DFT results

Nb3Pd (No. 223) | PET-OMAD-S (machine-learned potential) | volume 17 Å3/atom
Ga3AlSb2As2 (No. 25) | DFT (PBEsol) | lowest optical phonon frequency at Γ (imaginary shown as negative) 49.34 cm-1
K2Li2HfSe4 (No. 12) | r2SCAN meta-GGA | volume 24 Å3/atom
10H-silicon carbide (No. 156), +0.5% biaxial strain in the (10-10) plane | r2SCAN meta-GGA (remark: without LO-TO splitting) | maximum zone-center phonon frequency (no LO-TO splitting) 954 cm-1; vs observed: unstrained SiC (3-layer polytype, F-43m): highest zone-centre phonon 795 cm⁻¹ (Raman)
cupric oxide (No. 156) | r2SCAN meta-GGA | density of states N(E) averaged over approximately EF ± 0.2 eV 1.154 states/eV per atom
W2GeC (P63/mmc) | HSE03 | incompressibility 259 GPa
Ir3Ni (No. 166) | r2SCAN meta-GGA (remark: doubtful) | volume 13 Å3/atom
cubic antiperovskite Ca3AuN, +1.2% uniaxial strain along [001] | MS-PBEl | volume 23 Å3/atom; vs observed: unstrained Ca3AuN (Pm-3m): volume 22.42 Å³/atom (diffraction)
La2N (P4/mmm), on the lattice of La2O | DFT-LDA | density of states N(E) averaged over approximately EF ± 0.2 eV 0.691 states/eV per atom | average Fermi velocity 5.151 10⁵ m/s
PtInSn (F-43m) | LDA (VWN) (remark: doubtful: it includes the strain energy of another functional's geometry) | formation energy referenced to the Fm-3m phases of PtSn2 and PtIn2 -30.29 meV atom⁻¹
TaIr2Cu (I4/mmm), +1.6% biaxial strain in the (001) plane | BLYP | density of states N(E) averaged over approximately EF ± 0.2 eV 0.464 states/eV per atom | average Fermi velocity 5.626 10⁵ m/s | E_strain 4.159 meV atom⁻¹ | average in-plane stress (σxx + σyy)/2 (tensile > 0) 2.731 GPa
AgLiHgSiS4 (No. 82) | DFT (PBEsol) | formation energy -0.6 eV atom⁻¹
Mg6ZnSi (No. 200) | MS-PBEl | formation energy 0.1 eV atom⁻¹
LaYRu2Co2B4 (No. 21), +0.75% uniaxial strain along [100] | rev-vdW-DF2 | density of states N(E) averaged over approximately EF ± 0.2 eV 0.282 states/eV per atom | E_strain 0.678 meV atom⁻¹ | tension-positive uniaxial stress 2.205 GPa
CuTi2As3 (P-4m2) | r2SCAN meta-GGA | volume 16 Å3/atom
TiPtPd2 (P4/mmm) | mBEEF | density of states N(E) averaged over approximately EF ± 0.2 eV 0.272 states/eV per atom | average Fermi velocity 3.065 10⁵ m/s
MgZrF6 (Fm-3m) | SOGGA | formation energy -3.7 eV atom⁻¹
GaAl3As3Sb (No. 25) | M11 | computed bandgap energy 5.8 eV
CsRb3Na2P2 (P3m1) | SevenNet-l3i5 (machine-learned potential) | volume 36 Å3/atom
HfPdAgAl (No. 216), at 5 GPa | HISS+SOC | density of states N(E) averaged over approximately EF ± 0.2 eV 0.275 states/eV per atom | average Fermi velocity 6.742 10⁵ m/s
MgHgBe2Te4 (No. 156) | PET-MAD-S 1.6 (machine-learned potential) | formation energy -0.5 eV atom⁻¹
CrAu8 (I4/mmm) | HSE06 hybrid DFT | computed bandgap energy 0.0 eV
SnGe3C2 (No. 156), +0.8% biaxial strain in the (0001) plane | HSE06 hybrid DFT | volume 17 Å3/atom
MgAl2B2O7 (No. 155) | HSE06 hybrid DFT | computed min. direct gap 6.540 eV